DFT results

HSE gives Tl3AlF6 (space group I4/mmm) a calculated minimum vertical gap between the valence and conduction bands of 4.44 eV. HSEsol predicts that BrLi₅Te₂ (space group P3m1, #156) has a magnetization M of 0.00 μB/atom. r²SCAN predicts that InNaPb₂ (space group P4/mmm, #123) has an enthalpy of formation of -0.15 eV/atom. GGA-PBE gives Ba2CaAs2 (space group Ibam) an enthalpy of formation of -1.13 eV/atom. r2SCAN+rVV10 predicts that AgInS2 (space group Pna21) has a cell volume per atom of 24.3 Å³ per atom. When it is measured, the volume is 24.22 Å³/atom (diffraction). G0W0@r2SCAN gives BrCaHS (space group P6₃mc, #186) an offset of the lowest direct bandgap above the fundamental bandgap in one-shot GW before excitonic corrections of 0.00 eV. HSEsol gives Ga₂LiNaTe₄ (space group I4̄, #82) a cell volume per atom of 31.4 Å³ per atom. r²SCAN predicts that AlMgY (space group P6̄2m, #189) has a N(EF) divided by the mean N(E) on the fuller side of 0.23 and an average density of states on the fuller side of 0.68 per eV per atom. r²SCAN predicts that Fe5O8 (space group C2/m) has an enthalpy of formation of -1.57 eV/atom. a test of r2SCAN+U's magnetic order (no splitting calculated) predicts that FeRhO4 (space group I41md) has a HSE06-calculated average altermagnetic (AM) splitting of opposite-spin bands of 0.000 eV. GGA-PBE gives CaHfO₅Si (space group P1̄, #2) a magnetization M of 0.00 μB/atom. r²SCAN predicts that Li2NiVO4 (space group Cm) has a largest atom-resolved magnetic moment of 1.56 Bohr magnetons, a saturation magnetization of 0.00 T and a ferromagnetic stabilization energy relative to the lowest competing magnetic order of -73 meV per magnetic atom. GGA-PBE gives Fe3GaAs (space group P-6m2) a cell volume per atom of 13.8 Å³ per atom. HSEsol predicts that Al₂CuN₄P (space group I4̄, #82) has a cell volume per atom of 9.8 Å³ per atom. r²SCAN predicts that ordered LiI₀.₅Br₀.₅ (space group R3̄m, #166) has a magnetization M of 0.00 μB/atom. r²SCAN gives As₁₁K₃ (space group C2, #5) an enthalpy of formation of -0.31 eV/atom. r2SCAN+U gives Na₈O₂₇V₁₅ (space group Cm, #8) (remark: the magnetic order is undecided) a largest atom-resolved magnetic moment of 1.53 Bohr magnetons, a saturation magnetization of 0.11 T, a spin polarization ratio at the Fermi energy (absolute value) of 68 % and a ferromagnetic stabilization energy relative to the lowest competing magnetic order of -33 meV per magnetic atom. GGA-PBEsol predicts that CuGa₂Rh₃ (space group P3̄m1, #164) has a magnetization M of 0.00 μB/atom. r2SCAN+U gives Mn₂NiO₆Os (space group P2₁/c, #14) an enthalpy of formation of -1.54 eV/atom. r2SCAN+U gives MnO (space group Cmc2₁, #36) a largest atom-resolved magnetic moment of 4.00 Bohr magnetons, a saturation magnetization of 0.00 T and a ferromagnetic stabilization energy relative to the lowest competing magnetic order of -167 meV per magnetic atom. As measured, MnO (Fm-3m) has an ordered moment of 4.58 μB (for Mn). HSE gives T′-CuO₄Pr₂ (space group I4/mmm, #139) (remark: 4f levels left out) a calculated minimum vertical gap between the valence and conduction bands of 2.68 eV. r²SCAN predicts that CoCuF₆Li (space group Pc, #7) has a density of 4.25 g/cc and a cohesive energy per atom of 4.01 eV/atom. HSE gives Li₄O₃Pd (space group Pmmm, #47) a calculated electronic band gap of 2.96 eV. r2SCAN+rVV10 predicts that Ca₃Cl₈Na₂ (space group Pmmm, #47) has a cell volume per atom of 26.7 Å³ per atom. r²SCAN predicts that Br₃RaRb (space group Pnma, #62) has a calculated electronic band gap of 4.77 eV. r²SCAN gives B₇La₂Si (space group Pmc2₁, #26) a magnetization M of 0.00 μB/atom. r²SCAN gives NbO₆RbW (space group Ima2, #46) a cell volume per atom of 15.6 Å³ per atom. r2SCAN+rVV10 predicts that Al₂Cl₇Cu (space group C2, #5) has a cell volume per atom of 24.2 Å³ per atom. r2SCAN+rVV10 predicts that CsTl4I5 (space group R-3m) has a cell volume per atom of 38.8 Å³ per atom. r²SCAN gives MnO₅Sr₄ (space group P2₁/m, #11) a largest atom-resolved magnetic moment of 3.86 Bohr magnetons, a saturation magnetization of 0.00 T and a ferromagnetic stabilization energy relative to the lowest competing magnetic order of -103 meV per magnetic atom. r²SCAN gives F₆FeNi (space group R3̄, #148) a density of 4.08 g/cc, an E_hull (compound itself excluded from the hull) of 24 meV atom⁻¹ and a cohesive energy per atom of 4.09 eV/atom. r²SCAN gives CoMnS₂ (space group R3m, #160) an E_hull (compound itself excluded from the hull) of 14 meV atom⁻¹.